First-principles data

GGA-PBEsol gives La$_{3}$ScO$_{6}$ (R3) (+1.6% biaxial strain in the (0001) plane) a volume of 17 A^3/atom.
MACE-MPA-0 (machine-learned potential) gives Nb2IrCo (P4/mmm) a ΔE$_{f}$ of -0.3 eV/atom.
LDA predicts that fluorite-type CoSi$_{2}$ (Fm$\bar{3}$m) (+1% uniaxial strain along [111], other dimensions held) has a density of states within about 0.2 eV of the Fermi energy of 0.336 states/eV per atom, a mean Fermi velocity ⟨v$_{F}$⟩ of 7.620 10⁵ m/s, an E$_{strain}$ of 1.325 meV/atom and a uniaxial stress σ (positive in tension) of 3.268 GPa.
GGA-PBE gives AlB2-type VB$_{2}$ (P6/mmm) a volume of 8 A^3/atom. In the lab, it shows a volume of 7.82 Å³/atom (diffraction).
GGA-PBEsol gives HfSnO$_{4}$ (P$\bar{4}$m2) a density of 8.884 g/cm³, a mean NN distance of 2.039 angstrom, an a-axis length of 3.563 angstrom, a c of 5.318 angstrom and an average Sn-site bond length (4 nearest neighbors) of 2.045 angstrom.
rigid-ion Morse (force field) gives ordered BaZr$_{0.5}$Ti$_{0.5}$O$_{3}$ (P4mm) (+1% biaxial strain in the (001) plane) (remark: doubtful) an E$_{strain}$ of 2.782 meV/atom and a direction-averaged in-plane stress σ$_{ip}$ (positive for tension) of 3.164 GPa.
SCAN gives ordered In$_{0.125}$Ga$_{0.125}$Al$_{0.75}$N (C2/m) a calculated lowest direct bandgap of 3.808 eV.
r²SCAN predicts that CuO (P6$_{3}$mc) has a density of states within about 0.2 eV of the Fermi energy of 1.083 states/eV per atom and a mean Fermi velocity ⟨v$_{F}$⟩ of 2.457 10⁵ m/s.
PET-MAD-S 1.6 (machine-learned potential) predicts that Nb4P2O (P-6m2) (at 4 GPa) has a volume of 15 A^3/atom.
HSEsol gives Sr2MnFeO6 (P4/mmm) (+1.6% biaxial strain in the (100) plane) a net spin moment of 0.7 μB per atom.
SevenNet-0 (machine-learned potential) predicts that Mn$_{5}$FeSi$_{2}$ (Amm2) (remark: doubtful: it relaxed to a cell whose proportions differ from the given one's by over 8%) has a volume of 11 A^3/atom.
GGA-PBE predicts that hexagonal InN (+1% biaxial strain in the (0001) plane) has a strain component in the direction normal to (0001) of -0.747 %.